DFT results

According to r2SCAN+rVV10, MgHg3S4 (I-42m) has an average volume per atom of 24.8 A^3/atom.
According to r2SCAN, Nb4GaC3 (P63/mmc) has an average volume per atom of 12.9 A^3/atom.
According to r2SCAN, ZrFe3 (P-4m2) has an average volume per atom of 14.2 A^3/atom.
According to r2SCAN+rVV10, TiPdAl (P63/mmc) has an average volume per atom of 15.2 A^3/atom.
At the r2SCAN level, PrAu₉Zn₃ (#12) shows an average volume per atom of 18.0 A^3/atom.
According to r2SCAN, Nb₂Co₁₂P₇ (#174) has an average volume per atom of 11.2 A^3/atom.
At the r2SCAN+rVV10 level, Rb₄OBr₂ (#189) shows an average volume per atom of 33.9 A^3/atom. Experiment gives Rb4OBr2 (I4/mmm) a volume of 36.52 Å³/atom (diffraction).
At the r2SCAN level, Bi2InO4F (P4/mmm) shows an average volume per atom of 14.8 A^3/atom.
According to rev-vdW-DF2, NbMoS₄ (#187) has an average volume per atom of 18.6 A^3/atom.
According to r2SCAN, LiW₁₂Rh₆₀ (#44) (treated as non-magnetic) has an average volume per atom of 13.9 A^3/atom.
According to r2SCAN+rVV10, ZrSeCl (#59) has an average volume per atom of 24.0 A^3/atom.
According to r2SCAN+rVV10, NaAuTe (#216) (treated as non-magnetic) has an average volume per atom of 25.4 A^3/atom. Measurements on NaAuTe (P63/mmc) find a volume of 25.54 Å³/atom (diffraction).
According to r2SCAN, BaCaTi₂O₆ (#38) has an average volume per atom of 12.7 A^3/atom.
At the r2SCAN level, Y₈WNi₈Bi₇ (#216) shows an average volume per atom of 22.4 A^3/atom.
According to r2SCAN, Ta₆Nb (#148) has an average volume per atom of 18.0 A^3/atom.
At the r2SCAN+rVV10 level, CdInBr₃ (#62) shows an average volume per atom of 29.5 A^3/atom.
At the r2SCAN+rVV10 level, FeIn₃ (#136) shows an average volume per atom of 21.4 A^3/atom.
At the r2SCAN+rVV10 level, Cu₂TeCl₂ (#146) shows an average volume per atom of 25.7 A^3/atom.
According to r2SCAN, LiSi₃P₃ (#26) has an average volume per atom of 19.5 A^3/atom.
At the r2SCAN+rVV10 level, In₂TeS₂ (#9) shows an average volume per atom of 29.3 A^3/atom.
According to r2SCAN, Ni₅P₂ (#185) has an average volume per atom of 10.6 A^3/atom.
According to r2SCAN+rVV10, LiHfON (I41md) has an average volume per atom of 10.9 A^3/atom.
According to r2SCAN, GdHf₂N₃ (#164) has an average volume per atom of 12.6 A^3/atom.
At the HSE06 level, CaLa₇Ta₈O₈N₁₆ (#1) shows an average volume per atom of 13.1 A^3/atom.
According to r2SCAN, Li₃MnO₃ (#136) has an average volume per atom of 9.8 A^3/atom.
At the r2SCAN level, Ga4SnS7 (Pc) shows an average volume per atom of 23.5 A^3/atom. In the lab, it shows a volume of 22.91 Å³/atom (293 K, diffraction).
At the r2SCAN level, FeSn₃ (#64) shows an average volume per atom of 22.8 A^3/atom.
At the r2SCAN+rVV10 level, La₆WO₁₂ (#148) shows an average volume per atom of 15.9 A^3/atom.
At the r2SCAN level, Ce₃Os₂Ge₇ (#65) shows an average volume per atom of 20.4 A^3/atom.
At the r2SCAN+rVV10 level, double perovskite Ba₂CdTeO₆ shows an average volume per atom of 14.5 A^3/atom.
At the r2SCAN level, Ba₃Ag₄Sn₄ (#71) shows an average volume per atom of 28.9 A^3/atom.
According to r2SCAN+U, Cr₈ZrMo₇F₄₈ (#148) has an average volume per atom of 13.1 A^3/atom.